Simulation summary

ordered In<sub>0.5</sub>Al<sub>0.5</sub>N (Pmm2, no. 25), Sc<sub>In</sub> defect (site 1 of 2), 1 out of 12; hybrid DFT (HSE06); calculated maximum gap around the Fermi energy 2.147 eV; calculated energy separation between the highest filled and lowest empty states 2.147 eV [expt.: In0.5Al0.5N (alloy, wurtzite, P63mc): optical gap = 2.56 eV (film, sputtered on sapphire, degenerate n-type 10^20-10^21 cm-3, Burstein-Moss shifted)]
monoclinic InTaO<sub>4</sub>; DD-RSH-CAM; calculated maximum gap around the Fermi energy 6.631 eV; calculated energy separation between the highest filled and lowest empty states 6.631 eV
Tl<sub>2</sub>PbZrSe<sub>4</sub> (C2/c, no. 15); hybrid DFT (HSE06); calculated maximum gap around the Fermi energy 1.181 eV; calculated energy separation between the highest filled and lowest empty states 1.181 eV
HgZn<sub>5</sub>Se<sub>2</sub>Te<sub>4</sub> (P3, no. 143), V<sub>Zn</sub><sup>0</sup> defect (next to 1 Se and 3 Te), calculated in a cell of 36 atoms; vdW-DF2; calculated maximum gap around the Fermi energy 0.508 eV; calculated energy separation between the highest filled and lowest empty states 0.000 eV
ordered Ge<sub>0.125</sub>Si<sub>0.875</sub> (C2/m, no. 12), P<sub>Ge</sub> defect, 1 out of 6; MS1 (remark: doubtful: the cells may differ in a second way, such as a distortion that only some of them made, so their differences needn't come from the stated change); calculated maximum gap around the Fermi energy 0.897 eV
trigonal LaF<sub>3</sub>; B3PW91; calculated maximum gap around the Fermi energy 9.772 eV; calculated energy separation between the highest filled and lowest empty states 9.772 eV [expt.: optical gap = 10.1 eV (295 K, synchrotron VUV absorption edge)]
YSc<sub>3</sub>In<sub>2</sub>N<sub>6</sub> (C2, no. 5), O<sub>N</sub> defect (site 1 of 3), 1 out of 18; hybrid DFT (HSE06); calculated maximum gap around the Fermi energy 2.598 eV; calculated energy separation between the highest filled and lowest empty states 0.000 eV
RhSi3As2 (P1), Ir substituting for Rh (site 1 of 2), 1 in 6; hybrid DFT (HSE06); calculated maximum gap around the Fermi energy 1.001 eV; calculated energy separation between the highest filled and lowest empty states 1.001 eV
KHgC<sub>2</sub>N<sub>2</sub>I (Cmcm, no. 63); DD-RSH-CAM; calculated maximum gap around the Fermi energy 5.040 eV; calculated energy separation between the highest filled and lowest empty states 5.040 eV
OsGa2 (Fddd), neutral Ga vacancy, 36-atom cell; rev-vdW-DF2; calculated maximum gap around the Fermi energy 0.462 eV; calculated energy separation between the highest filled and lowest empty states 0.000 eV
Cu<sub>3</sub>Nb<sub>2</sub>O<sub>8</sub> (P-1, no. 2); hybrid DFT (HSE06) (remark: not the ground state; doubtful); calculated maximum gap around the Fermi energy 2.928 eV [expt.: Cu3Nb2O8 (P-1): band gap = 2.5 eV (film, 145 nm, 295 K, UV-vis absorption edge)]
wadsleyite (Mg2SiO4) (Imma), Te substituting for Mg (site 2 of 3), 1 in 16; DD-RSH-CAM; calculated maximum gap around the Fermi energy 4.973 eV; calculated energy separation between the highest filled and lowest empty states 4.973 eV [expt.: undoped Mg2SiO4 (forsterite, Pnma): band gap = 8.7 eV (300 K, normal-incidence specular reflectance)]
GeSi<sub>11</sub> (C222, no. 21); CAM-B3LYP; calculated maximum gap around the Fermi energy 4.072 eV; calculated energy separation between the highest filled and lowest empty states 4.072 eV
BeP<sub>2</sub> (C2/c, no. 15), Ir<sub>P</sub> defect (site 1 of 5), 1 out of 16; GW (G0W0@r²SCAN); calculated maximum gap around the Fermi energy 1.300 eV; calculated energy separation between the highest filled and lowest empty states 1.300 eV
CoCrO<sub>4</sub> (C2/c, no. 15); hybrid DFT (HSE06); calculated maximum gap around the Fermi energy 2.685 eV; calculated energy separation between the highest filled and lowest empty states 2.685 eV; highest spin magnetic moment among all atomic sites 2.686 μ_B
alpha-cristobalite GeO<sub>2</sub> (P4<sub>1</sub>2<sub>1</sub>2, no. 92), Cd<sub>Ge</sub> defect, doped with 6.25% cadmium; hybrid DFT (HSE06); calculated maximum gap around the Fermi energy 3.244 eV; calculated energy separation between the highest filled and lowest empty states 1.074 eV; net spin magnetic moment per cell 2 μ_B; highest spin magnetic moment among all atomic sites 0.403 μ_B [expt.: undoped GeO2 (amorphous): optical gap = 5.6 eV (absorption edge, fused glass)]
InGaAl4P6 (P3m1), neutral Al-on-In antisite, 48-atom cell; RS-DDH; calculated maximum gap around the Fermi energy 2.050 eV; calculated energy separation between the highest filled and lowest empty states 2.050 eV
M-type LuTaO4 (C2/c), Sc substituting for Lu, 1 in 4; DD-RSH-CAM; calculated maximum gap around the Fermi energy 6.634 eV; calculated energy separation between the highest filled and lowest empty states 6.634 eV
ordered Mg<sub>0.4</sub>Cd<sub>0.4</sub>Zn<sub>0.2</sub>S (Cm, no. 8), Ga<sub>Cd</sub> defect (site 1 of 2), doped with 25% gallium; DFT (LDA); calculated maximum gap around the Fermi energy 1.469 eV; calculated energy separation between the highest filled and lowest empty states 0.000 eV
La<sub>2</sub>NiPtO<sub>6</sub> (C2/m, no. 12); hybrid DFT (HSE06) (remark: not the ground state); calculated maximum gap around the Fermi energy 3.414 eV; calculated energy separation between the highest filled and lowest empty states 3.414 eV; highest spin magnetic moment among all atomic sites 1.724 μ_B
InP, Co<sub>In</sub> defect, 1 out of 16; DD-PBE0 (remark: doubtful); calculated maximum gap around the Fermi energy 0.647 eV; net spin magnetic moment per cell 2 μ_B [expt.: undoped InP (cubic (-43m), F-43m): band gap = 1.35 eV]
MgCd<sub>2</sub>SeTe<sub>2</sub> (P3m1, no. 156); r²SCAN-L; calculated maximum gap around the Fermi energy 0.920 eV; calculated energy separation between the highest filled and lowest empty states 0.920 eV
SrInGeH (P3m1, no. 156), As<sub>Ge</sub> defect, 1 out of 9; mBEEF; calculated maximum gap around the Fermi energy 0.417 eV; calculated energy separation between the highest filled and lowest empty states 0.000 eV
Ba<sub>2</sub>CaF<sub>6</sub> (Immm, no. 71); r²SCAN+D3(BJ)-ATM; calculated maximum gap around the Fermi energy 7.320 eV; calculated energy separation between the highest filled and lowest empty states 7.320 eV
ordered Ga<sub>0.25</sub>Al<sub>0.75</sub>N (P-1, no. 2), V<sub>Al</sub><sup>0</sup> defect (site 2 of 3), calculated in a cell of 32 atoms; hybrid DFT (HSE06) (remark: doubtful: the moment doesn't fit the electron count, so bands are partly filled on this k-mesh); calculated maximum gap around the Fermi energy 2.952 eV; calculated energy separation between the highest filled and lowest empty states 0.000 eV; net spin magnetic moment per cell 0.778 μ_B; highest spin magnetic moment among all atomic sites 0.374 μ_B [expt.: Ga0.25Al0.75N (alloy, wurtzite, P63mc): band gap = 5.25 eV (film, 300 K, deep-UV photoluminescence)]
delafossite AgInO<sub>2</sub> (R-3m, no. 166), Hf<sub>In</sub> defect, 1 out of 7; DFT (LDA); calculated maximum gap around the Fermi energy 0.479 eV; calculated energy separation between the highest filled and lowest empty states 0.000 eV [expt.: undoped AgInO2 (α, delafossite, R-3m): band gap = 1.92 eV]
Al<sub>2</sub>NP (Pmc2<sub>1</sub>, no. 26); hybrid DFT (HSE06); calculated maximum gap around the Fermi energy 1.361 eV; calculated energy separation between the highest filled and lowest empty states 1.361 eV
Mg<sub>2</sub>C (Fm-3m, no. 225), Se<sub>Mg</sub> defect, doped with 6.25% selenium; DD-r²SCANH; calculated maximum gap around the Fermi energy 1.077 eV; calculated energy separation between the highest filled and lowest empty states 1.077 eV
K<sub>5</sub>AuBi<sub>2</sub> (R-3m, no. 166); DFT-PBEsol; calculated maximum gap around the Fermi energy 0.341 eV; calculated energy separation between the highest filled and lowest empty states 0.341 eV
CaYAgS<sub>3</sub> (C2/m, no. 12), As<sub>S</sub> defect (next to 4 Ag and 2 Y), 1 out of 18; DFT (r2SCAN); calculated maximum gap around the Fermi energy 0.497 eV; calculated energy separation between the highest filled and lowest empty states 0.000 eV
t-LaVO<sub>4</sub>; hybrid DFT (HSE06); calculated maximum gap around the Fermi energy 4.678 eV; calculated energy separation between the highest filled and lowest empty states 4.678 eV [expt.: LaVO4 (monoclinic monazite, P21/c): band gap = 3.4 eV (powder, 300 K, diffuse reflectance)]
ordered NaAlS<sub>0.5</sub>Se<sub>1.5</sub> (C2, no. 5), V<sub>Se</sub><sup>0</sup> defect (site 2 of 2), calculated in a cell of 48 atoms; MVS; calculated maximum gap around the Fermi energy 3.522 eV; calculated energy separation between the highest filled and lowest empty states 3.522 eV